Calculated properties

| compound | space group | case | theory | result | experiment |
|---|---|---|---|---|---|
| monoclinic Cu3In2Pd3SbSn | Pm | biaxial ε∥ = +1%, (001) plane | BEEF-vdW | theoretical E_gap 0.0 eV | - |
| tetragonal GaIn4Ti5 | P4/mmm | ε_[110] = -3%, uniaxial | r2SCAN-L | density of states N(E) averaged over approximately EF ± 0.2 eV 0.775 states/eV per atom | - |
| hexagonal AgIn3Ir2Y3 | P-62m | at 8 gigapascals | PET-OMat-S (machine-learned potential) | atomic volume 20 Å³ per atom | - |
| MgO3Si post-perovskite | Cmcm | ε_[100] = -1.2%, uniaxial | r²SCAN | atomic volume 8 Å³ per atom | unstrained MgO3Si (Pbca): volume = 10.43 Å³/atom (diffraction) |
| trigonal BrCa2H3 | P-3m1 | - | HSE06+BSE | refractive index n at 589 nm with electron-hole interaction 2.411 | - |
| orthorhombic Al3Co3NbTi | Pmm2 | constrained to the TiNbRu3Al3 lattice | r²SCAN | magnetic moment 0.6 Bohr magnetons per atom | - |
| monoclinic Ag3In2 | C2/m | - | r²SCAN | lattice parameter a 8.396 Å; b-axis lattice constant 5.789 Å; c-axis lattice parameter 4.659 Å; ρ_calc 8.890 g cm⁻³; average nearest-neighbor distance 2.796 Å; β (conventional cell) 114.1 degrees | - |
| tetragonal CaNi2Sb2 | I4/mmm | - | BEEF-vdW | density of states N(E) averaged over approximately EF ± 0.2 eV 0.506 states/eV per atom | - |